compound  symmetry  expt.  method  result
KZnVO4  I-4  -  r²SCAN  volume 17.8 Å³/atom
NdSbO4  No. 14  -  r²SCAN  density 6.85 g/cm³; energy above competing phases -58 meV/atom
LiSrAlSb2  No. 119  -  HSE  theoretical least direct gap 0.93 eV
CsSb(CO3)F2  P21  -  r²SCAN  density 3.87 g/cm³; energy above competing phases -6 meV/atom; cohesive energy 4.65 eV/atom
YOBr  No. 129  -  r²SCAN, averaged at 300 K  mean hole mass 1.83 mₑ
Na2CoRhO4  No. 164  -  r²SCAN+U  net magnetic moment 0.00 μB/atom
SbF3  No. 15  SbF3 (Ama2): optical gap 4.3 eV (UV-vis-NIR absorption edge)  HSE06+D3  theoretical band gap 5.51 eV
WO2I2  No. 44  -  r²SCAN+D4  field gradient Vzz at I 32.84 10²¹ V/m²; asymmetry η of the gradient at I 0.21; frequency of ¹²⁷I's highest NQR line 162.4 MHz